the Ni-Pd-Sn compound Ni2PdSn2 (space group P3m1) (+0.5% isotropic strain within the (0001) plane) was studied in MACE-MPA-0 (machine-learned potential), where its average volume per atom equals 16.9 Å3/atom.

Within HSE, CdN3O6Tl (space group R3) is found to have an average volume per atom of 14.5 Å3/atom. Measurements on it find a volume of 14.07 Å³/atom (diffraction).

Within PET-OMat-S (machine-learned potential), tetragonal copper cadmium germanium selenide (-2% isotropic strain within the (001) plane) is found to have an average volume per atom of 23.5 Å3/atom.

OSrTeZn (space group P6_3mc) was studied in GGA-PBEsol, where its average volume per atom equals 22.9 Å3/atom.